ordered Ta0.5Nb0.5As in Pc / DFT-PBEsol / cell volume per atom 17.1 Å^3/atom
SrTiF6 (strontium hexafluorotitanate) in R-3m / DFT-PBEsol (remark: doubtful: two programs disagree under PBEsol) / static dielectric constant ε0 20.9
SrAuZn3 in I4mm / r²SCAN+SOC / cell volume per atom 20.5 Å^3/atom
ordered Ta0.5Nb1.5Ni in Amm2 / DFT-HSE06 / electronic density of states near the Fermi level (within about 0.2 eV) 0.632 states/eV per atom
K2RbFrOI2 in I4mm / r²SCAN+D3(BJ)-ATM / cell volume per atom 38.8 Å^3/atom
zinc-blende beryllium sulfide, +2% uniaxial strain along [110], other dimensions held / DFT (LDA) / strain-induced change in total energy 3.165 meV/atom / uniaxial stress σ (positive in tension) 3.881 GPa
high-temperature tetragonal niobium oxyphosphate, +0.8% biaxial strain in the (100) plane / DFT-HSE06 / calculated smallest valence-to-conduction band gap at the same k-point 5.242 eV / strain-induced change in total energy 1.018 meV/atom / average in-plane stress (tensile positive) 1.642 GPa
Al4SrS7 in C2/c / DFT-PBEsol (remark: without LO-TO splitting) / highest Γ-point phonon frequency 518 cm⁻¹
ScNa3O3 in Pm-3m / PET-OMAD-S (machine-learned potential) / modulus of rigidity (Hill average) 62.21 GPa / Hill Young's modulus EH 153.3 GPa / elastic stiffness c11 195.2 GPa / elastic stiffness c12 45.32 GPa / elastic stiffness c44 54.92 GPa / Voigt-Reuss-Hill Poisson ratio ν_VRH 0.232
LiGaSn in Fmmm / DFT-r2SCAN / cell volume per atom 21.8 Å^3/atom
AuNa2As in Cmcm / DFT-HSE06 / calculated VBM–CBM gap 0.80 eV
Y2Se3 in R-3c / DFT-HSE06 / wavenumber of the lowest-lying optical phonon at the Brillouin zone centre (negative if imaginary) 63.71 cm⁻¹
Zn3RuCd2 in R-3m / DFT-HSE06 / cell volume per atom 16.4 Å^3/atom
PdTa2Si2 in Immm / DFT-HSE06 / electronic density of states near the Fermi level (within about 0.2 eV) 0.196 states/eV per atom / modulus of rigidity (Hill average) 116.6 GPa / Hill Young's modulus EH 298.4 GPa / Voigt-Reuss-Hill Poisson ratio ν_VRH 0.280 / longitudinal acoustic velocity (polycrystalline average) 5.722 km s⁻¹ / polycrystalline transverse sound velocity 3.164 km s⁻¹
Na3KCs2F6 in C2 / DFT-HSE06 / calculated smallest valence-to-conduction band gap at the same k-point 7.547 eV
Cu2ZnSnS4 in I-42m, +1.5% uniaxial strain along [100] / PET-OMat-S (machine-learned potential) / cell volume per atom 20.4 Å^3/atom [measured: unstrained Cu2ZnSnS4 (I-4): volume 20.02 Å³/atom (293 K, diffraction)]